DFT results

## wurtzite cadmium(II) sulfide
AM05 results
B0: 58 GPa
experiment: bulk modulus 59 GPa (hexagonal, polycrystal, 293 K)

## B1 potassium iodide
PET-OMat, Reuss's bound at 300 K, on a structure that the potential relaxed and DFT didn't results
B0: 9 GPa
experiment: bulk modulus 11.7 GPa (NaCl structure, 298 K, adiabatic)

## TbVO4 (space group I41/amd)
HSEsol results
B0: 149 GPa
experiment: bulk modulus 122 GPa (zircon, powder, 300 K, high-pressure synchrotron XRD)

## chalcopyrite cadmium germanium arsenide
HSEsol results
B0: 67 GPa
experiment: bulk modulus 69.7 GPa